Simulation summary

SnMoTe4 (space group Pmmn) by rVV10 -> lowest optical-branch frequency at the BZ center (negative for an imaginary mode) 23.53 1/cm
BiInS3 (space group Cmc21) by PET-OMat-S+D3(BJ) (machine-learned potential) -> GH 9.68 GPa, VRH Young's modulus 26.54 GPa, polycrystalline Poisson's ratio ν (Hill average) 0.370
Sr4TeSe3 (space group R-3m) by r²SCAN+D4 -> lowest optical-branch frequency at the BZ center (negative for an imaginary mode) 57.78 1/cm, mean clamped-ion dielectric constant 4.909, polarization-averaged long-wavelength refractive index 2.216, optical birefringence (extraordinary minus ordinary) -0.007
TaRh2B4 (space group Immm) by PET-OMat-S (machine-learned potential) -> lowest optical-branch frequency at the BZ center (negative for an imaginary mode) 104.8 1/cm
OsGaCl6 (space group R-3m) by GGA-PBEsol (remark: not the ground state) -> magnetic moment 0.0 μB/atom
Ca3W2N6 (space group I4/mmm), (001) biaxial strain, ε = -2.4% by HSE -> mean atomic volume 13 Å³ per atom
TaTiMo2 (space group Cmmm), at the lattice parameters of TaWMo2 by HISS -> density of states within about 0.2 eV of the Fermi energy 0.867 states/eV per atom, ⟨vF⟩ 4.180 10⁵ m/s
Ba5Mg (space group P4/mmm) by GGA-PBEsol (remark: doubtful) -> phonon-limited in-plane resistivity ρab at 300 K 104.0 uOhm cm, phonon resistivity ρph parallel to c at T = 300 K 261.0 uOhm cm, λe-ph 0.536, electronic MFP λe (T = 300 K) 2.282 nm
LaAuAs (space group P63/mmc) by PET-MAD-S 1.6 (machine-learned potential) -> formation energy from the elements -1.1 eV atom⁻¹
CdN6 (space group C2), ε_[100] = +2.4%, uniaxial by GGA-PBEsol -> mean atomic volume 15 Å³ per atom
Sc2InAl2GaN6 (space group Pm) by SevenNet-l3i5 (machine-learned potential) -> polycrystalline shear wave velocity 3.961 km s⁻¹, Debye temperature from elastic constants 602.8 K
CuIn2 (space group Fm-3m) by HISS -> computed E_gap 0.0 eV
Pd (space group Fm-3m), (111) biaxial strain, ε = +0.75% by rMS-RPBEl -> mean atomic volume 15 Å³ per atom; vs experiment: unstrained Pd (Fm-3m): volume = 14.75 Å³/atom (diffraction)
K4CdBi2 (space group R-3m) by M06-2X -> computed lowest direct band-gap energy E_dir 2.501 eV
Ga4AlP5 (space group Imm2), on the lattice of Ga4AlAs5 by r²SCAN -> mean distance to the closest neighbouring atom 2.453 Å, average of the 4 shortest interatomic distances from the P site 2.455 Å
Li2TeIBr5 (space group Cm) by optB88-vdW (remark: without LO-TO splitting) -> highest Γ-point phonon frequency 271 1/cm
VTiGe4 (space group C2/m) by PET-OMAD-S (machine-learned potential) -> bulk modulus 124 GPa
Al3BN2P2 (space group P-4m2) by RPA@r²SCAN -> formation energy from the elements -0.9 eV atom⁻¹
CuAu-ordered GaAlAs2 (space group P-4m2), pressure: 8 GPa by GGA-PBEsol (remark: without LO-TO splitting) -> highest Γ-point phonon frequency 405 1/cm
NiCu5Sn2 (space group Amm2) by vdW-DF-cx (remark: doubtful: it includes the strain energy of another functional's geometry) -> formation energy from the elements 0.0 eV atom⁻¹
Sr2YNbO6 (space group C2/m) by HSE -> ρ 5.355 g/cm^3, mean distance to the closest neighbouring atom 2.114 Å, a-axis lattice constant 10.03 Å, unit-cell edge length b 5.838 Å, lattice parameter c 5.860 Å, lattice parameter β (conventional cell) 125.0 °
TiNi4Pt (space group F-43m) by RPA@PBEsol (remark: doubtful: it includes the strain energy of another functional's geometry) -> formation energy from the elements -0.4 eV atom⁻¹
LaPdCu2 (space group R3m) by PET-OMat-S (machine-learned potential) -> GH 26.67 GPa, VRH Young's modulus 71.85 GPa, elastic stiffness constant C11 128.0 GPa, elastic stiffness constant C12 58.64 GPa, elastic stiffness constant C13 54.08 GPa, elastic stiffness constant C33 115.8 GPa
ScGaAlN3 (space group I4mm), at 10 GPa by r²SCAN -> computed lowest direct band-gap energy E_dir 1.178 eV
LiMgPtSb (space group F-43m) by r²SCAN -> mean atomic volume 17 Å³ per atom
Ta3Cu (space group Cmmm) by r²SCAN -> ρ 15.21 g/cm^3, mean distance to the closest neighbouring atom 2.705 Å, a-axis lattice constant 3.477 Å, unit-cell edge length b 4.335 Å, lattice parameter c 8.783 Å, average of the 14 shortest interatomic distances from the Ta site 2.995 Å
beta-As2Te3 (space group R-3m), -4.5% uniaxial strain along [0001] by r²SCAN+D3(BJ) -> average lateral strain 1.012 %
Y5Zn (space group P4/mmm) by GGA-PBEsol -> density of states within about 0.4 eV of the Fermi energy 1.331 states/eV per atom
famatinite-type Cu3AsSe4, under +4.5% shear between [110] and [001] by MS-B86bl -> density of states within about 0.2 eV of the Fermi energy 0.276 states/eV per atom
PbGeSi6 (space group Amm2) by HSE (remark: doubtful: so small a gap may close between the k-points) -> computed E_gap 0.1 eV
YCu2Sn (space group Fm-3m) by PET-OMAD-S (machine-learned potential) -> GH 33.39 GPa, VRH Young's modulus 89.42 GPa, elastic stiffness constant C11 126.0 GPa, elastic stiffness constant C12 75.88 GPa, elastic stiffness constant C44 40.45 GPa, polycrystalline Poisson's ratio ν (Hill average) 0.339
CaMg2Al2 (space group I4/mmm) by PET-OMat-S (machine-learned potential) -> mean atomic volume 24 Å³ per atom